DFT results

Al3Ga2P4As (R3m) by GGA-PBE => theoretical density 3.256 g/cc, ⟨dNN⟩ 2.393 Å, length of lattice vector a 3.925 Å, lattice parameter c 48.08 Å, average nearest-neighbor distance at the 4-coordinate Al site 2.399 Å
tetragonal TaVC2 (P4/mmm), cell parameters taken from TaNbC2 by PET-OMat-S (machine-learned potential) => modulus of rigidity (Hill average) 142.4 GPa, VRH-averaged elastic modulus E 345.8 GPa, elastic stiffness constant C11 403.4 GPa, elastic stiffness constant C12 105.0 GPa, elastic stiffness constant C13 104.6 GPa, elastic stiffness constant C33 380.1 GPa
Na9Sn4 (Cmcm) by r²SCAN => length of lattice vector a 5.388 Å, lattice constant b 9.343 Å, lattice parameter c 28.88 Å, theoretical density 3.115 g/cc, ⟨dNN⟩ 3.120 Å, distance from sodium to the closest atom in its first coordination shell 3.140 Å [experiment: a = 5.42, b = 9.39, c = 29.62 Å (diffraction, on the paper's own axes)]
monoclinic Nb4AsP3 (Cc), Cc ordering, 38% unlike pairs by GGA-PBEsol (remark: doubtful: it includes the strain energy of another functional's geometry) => formation energy -0.98 eV/atom
CdHg3Zn2S6 (P3m1) by SevenNet-l3i5 (machine-learned potential) => bulk modulus B0 55 GPa
SnZnSSe, sheet by LAK (remark: doubtful) => E_vac − E_VBM 4.88 eV
orthorhombic ScAlNb2O8 (C222), ε_biax = +1.2% in the (010) plane by GGA-PBEsol => strain energy 3.293 meV atom⁻¹, mean biaxial stress (tension positive) 3.738 GPa
rhombohedral cadmium tin diarsenide (R-3m) by PET-OMat-S (machine-learned potential) => volume 23.5 Å3/atom